Zr2PtPdSi2 (P-6m2)
functional: r2SCAN
remark: doubtful: it relaxed to a cell whose proportions differ from the given one's by over 8%
bulk modulus K: 156 GPa

Cu6 Sc1 Zr1 (P4/mmm, tetragonal)
functional: HSE06
remark: doubtful: it includes the strain energy of another functional's geometry
formation energy per atom: 0.10 eV/atom

wurtzite gallium phosphide (P6_3mc, hexagonal), under biaxial strain of -2.25% in the (11-20) plane, other dimensions fixed
functional: GW (G0W0 from HSE06)
calculated Eg: 2.11 eV
experiment: GaP (P63mc): band gap = 2.19 eV (nanostructure, film, 10 K, photoluminescence excitation)

ZnAu3 (Pm-3m)
functional: PBEsol
bulk modulus K: 159 GPa

Fe3 Zn1 (Cmmm, orthorhombic)
functional: TM
remark: doubtful
DOS near EF (about ±0.4 eV): 0.780 states/eV per atom
DOS spin polarization near EF: 2.57 %
maximum local spin moment: 1.981 Bohr magnetons

Mg3 Se1 Te3 Zn1 (Cm, monoclinic)
functional: DSH
calculated direct band gap: 3.111 eV

Ga1 Ta1 Zr1 (Imma, orthorhombic)
functional: LDA
atomic volume: 17.9 Å^3/atom

Ag1 Hg2 In1 Se3 Te1 (Cm, monoclinic)
functional: LC-ωPBE
mixing enthalpy with respect to I-42m AgHg2InSe4 and I-42m AgHg2InTe4: 7.390 meV/atom

YScSe2 (Cm)
functional: PBEsol
calculated Eg: 0.00 eV

Li2TlCl3 (Immm)
functional: PBEsol
lowest optical-branch frequency at the BZ center (negative for an imaginary mode): 40.69 cm^-1
direction-averaged optical dielectric constant: 3.643
long-wavelength refractive index n∞ averaged over polarisation directions: 1.909

C6 Nb1 Ti5 (P-3m1, trigonal)
functional: HSE06
atomic volume: 10.2 Å^3/atom

Cd1 Mg1 Zn2 (I-4m2, tetragonal)
functional: PBEsol
lowest optical-branch frequency at the BZ center (negative for an imaginary mode): 88.69 cm^-1
phonon-induced electrical resistivity parallel to the basal plane at 300 K: 7.243 μΩ-cm
c-axis resistivity due to electron-phonon scattering at 300 K: 8.166 μΩ-cm
electron-phonon coupling strength λ: 0.580
electronic mean free path at T = 300 K: 11.11 nm

Mg1 O3 Zn2 (P3m1, trigonal)
functional: r2SCAN0
calculated direct band gap: 3.997 eV
experiment: Mg1 O3 Zn2 (alloy, P63mc): band gap = 3.99 eV (film, optical transmission)

Ir4 Sb4 Se3 Te1 (R3, rhombohedral)
functional: PET-OMAD-S (machine-learned potential)
lowest optical-branch frequency at the BZ center (negative for an imaginary mode): 89.17 cm^-1

Mn1 Ni4 Pt1 (Cmmm, orthorhombic), uniaxial [100] strain of -1.5%
functional: SevenNet-l3i5 (machine-learned potential)
strain energy per atom: 1.106 meV/atom
uniaxial stress (tension positive): -1.924 GPa

CrB-type YGe
functional: MS-PBEl
atomic volume: 22.8 Å^3/atom

Cd1 Mg1 S1 Se1 (P3m1, trigonal)
functional: WC
calculated direct band gap: 1.566 eV

Mg4ZnO5 (Immm), -3% biaxial strain in the (010) plane
functional: rigid-ion Morse (force field)
strain energy per atom: 20.17 meV/atom
mean in-plane stress σ∥ (positive = tensile): -12.34 GPa

As4 Co1 Zr2 (P-4m2, tetragonal)
functional: PBEsol
DOS near EF (about ±0.2 eV): 0.661 states/eV per atom
polycrystalline shear modulus in the Voigt-Reuss-Hill approximation: 49.04 GPa
Young's modulus (Voigt–Reuss–Hill average): 130.8 GPa
elastic tensor component C11: 173.9 GPa
elastic tensor component C12: 97.74 GPa
elastic tensor component C13: 116.4 GPa

AgSnSeF (P4/nmm)
functional: LDA
directionally averaged hole effective mass (harmonic mean): 0.455 m0

Cs2NaAsBr2Cl4 (I4/mmm)
functional: MACE-MPA-0 (machine-learned potential)
formation energy per atom: -1.52 eV/atom

Nb2 Tl1 (I4/mmm, tetragonal)
functional: HSE06
formation energy per atom: 0.14 eV/atom

Pb3CdTe4 (Cmmm)
functional: PET-MAD-S 1.6 (machine-learned potential)
formation energy per atom: -0.49 eV/atom

Cu1 P2 Ti1 (P4/nmm, tetragonal)
functional: r2SCAN
calculated Eg: 0.00 eV

half-Heusler titanium cobalt antimonide (F-43m, cubic), biaxial ε∥ = +2.4%, (001) plane
functional: PET-OMAD-S (machine-learned potential)
Tr(κL)/3 at 300 K: 15.80 W/m·K
300 K lattice thermal conductivity (LTC) transverse to the c axis: 15.11 W/m·K
κL,c(300 K): 17.18 W/m·K
average lattice thermal conductivity of the isotopically pure crystal at 300 K: 16.12 W/m·K
experiment: TiCoSb (half-Heusler, F-43m): thermal conductivity = 25 W/(m K) (323 K, undoped); unstrained TiCoSb (half-Heusler, F-43m): thermal conductivity = 8.07 W/(m K) (300 K, lattice part, electronic part subtracted by Wiedemann-Franz law)

Pb5 S3 Se2 (R-3m, rhombohedral), uniaxial [0001] strain of -1.5%
functional: PBEsol
strain energy per atom: 0.939 meV/atom
uniaxial stress (tension positive): -0.740 GPa

Mg1 S1 Se5 Sr5 (Cm, monoclinic)
functional: PBEsol+D3(BJ)
remark: doubtful: it includes the strain energy of another functional's geometry
formation energy per atom: -1.96 eV/atom

Hf2RuSi2 (Immm)
functional: PBEsol
bulk modulus K: 191 GPa

Na1 S1 Tl1 (P3m1, trigonal)
functional: SCAN+rVV10
formation energy per atom: -0.81 eV/atom

Al3 As1 Ga1 N3 (Pm, monoclinic), uniaxial [100] strain of +1.6%
functional: PET-OMat-S (machine-learned potential)
lowest optical-branch frequency at the BZ center (negative for an imaginary mode): 105.7 cm^-1

Al2CO (aluminum monoxycarbide) (P-4m2, tetragonal)
functional: PBEsol
remark: without LO-TO splitting
top zone-centre optical mode: 798 cm^-1

chalcopyrite silver gallium selenide (I-42d, tetragonal), at 3 gigapascals
functional: HSE06
calculated Eg: 1.52 eV
experiment: AgGaSe2 (I-42d) at ambient pressure: band gap = 1.83 eV